Calculated properties

| Formula | Space group | System | Theory | Remark | Result | experiment |
|---|---|---|---|---|---|---|
| K2TaNbO6 | Fm-3m, #225 | - | HSE06@PBE | - | calculated band gap Eg 3.7 eV | KTa0.5Nb0.5O3 (alloy): band gap = 3.6 eV |
| Mo3Cr3Si2 | R32 | -1.5% uniaxial strain along [0001] | revPBE | - | density of states within about 0.2 eV of the Fermi energy 0.635 states/eV per atom | - |
| pyrite-type iron ditelluride | - | - | LDA | - | formation enthalpy -0.1 eV/atom | FeTe2 (Pnnm): formation enthalpy = -17.2 kcal/mol (298 K) |
| kesterite Cu2ZnSnSe4 | I-4 | - | PBEsol | - | volume 23 Å³ per atom | Cu2ZnSnSe4 (I-42m): volume = 22.93 Å³/atom (diffraction) |
| Cd3MgS2Se2 | P3m1, #156 | - | PBE | - | calculated density 4.482 g/cm3; ⟨dNN⟩ 2.578 angstrom; unit-cell edge length a 4.249 angstrom; lattice parameter c 13.83 angstrom; average nearest-neighbor distance at the 4-coordinate Mg site 2.591 angstrom | - |
| Na2MgSe2 | Ibam, #72 | - | PBEsol | - | lowest q = 0 optical phonon frequency ν_opt (minus sign if imaginary) 10.59 1/cm; mean electronic dielectric constant ε∞ 4.421; zero-frequency electronic refractive index (directional average) 2.103 | - |
| AlGaAsP | Pmm2 | +2.4% biaxial strain in the (010) plane, other dimensions held | r2SCAN | - | calculated Eg^dir 1.702 eV | - |
| Gd2EuO3 | Imm2 | +4.5% uniaxial strain along [100] | r2SCAN | - | net magnetization 0.0 μB/atom | - |
| trigonal Se | P3221 | - | WC | doubtful: it relaxed to a cell whose proportions differ from the given one's by over 8% | direction-averaged hole mass mh (harmonic mean) 0.203 m0 | hole mass = 1.4 m_e (trigonal, density-of-states) |
| TiWPtAl | P4mm | - | PBE | - | formation enthalpy -0.4 eV/atom | - |
| MoRu2Co | P4/mmm | - | PBE | - | calculated density 11.07 g/cm3; ⟨dNN⟩ 2.661 angstrom; unit-cell edge length a 3.785 angstrom; lattice parameter c 3.740 angstrom; average nearest-neighbor distance at the 12-coordinate Mo site 2.666 angstrom | - |
| Ta3Ru2Rh2Co5 | Pmm2 | +3% biaxial strain in the (001) plane, other dimensions held | r2SCAN+rVV10 | - | density of states within about 0.4 eV of the Fermi energy 0.947 states/eV per atom | - |